Calculated properties

When triclinic C6H12N2O4 (No. 2) (at 4 GPa) is calculated with HSE06+D3, the volume is 7.1 Å³/atom. In experiments on C6H12N2O4 (P-1) at ambient pressure, the volume is 8.17 Å³/atom (120 K, diffraction).
When trigonal Hf1 Sn1 Te6 Zr1 (No. 156) is calculated with rev-vdW-DF2, the bulk modulus is 27 GPa.
When monoclinic C5 Fe1 O5 (No. 15) (at 4.5 GPa) is calculated with rVV10, the volume is 12.5 Å³/atom. In the lab, C5 Fe1 O5 (C2/c) at ambient pressure shows a volume of 16.01 Å³/atom (diffraction).
When monoclinic C5H13Cl3N2Cd (No. 4) (on the lattice of C5H13Cl3N2Zn) is calculated with DD-r2SCANH, the calculated smallest direct gap is 7.896 eV.
We ran r2SCAN+D3(BJ) on monoclinic C9H3F2NO2S (No. 15) (remark: doubtful) and found that its hole mass (harmonic mean over directions) is 4.518 m_e.
When orthorhombic La1 O1 S1 (No. 64) is calculated with evGW0@PBEsol, the calculated band gap is 3.20 eV. As measured, it has a band gap of 2.56 eV (powder, diffuse reflectance).
When monoclinic Bi1 Lu1 O6 Sr2 (No. 12) (+1.6% biaxial strain in the (010) plane, other dimensions held) is calculated with PBEsol (remark: doubtful), the mean electron mass is 0.40 m_e.
When tetragonal Al2 As3 In4 Sb3 (No. 115) (-2.4% biaxial strain in the (001) plane) is calculated with PBEsol, the energy relative to the unstrained cell is 8.157 meV/atom and the mean in-plane stress, positive in tension is -1.892 GPa.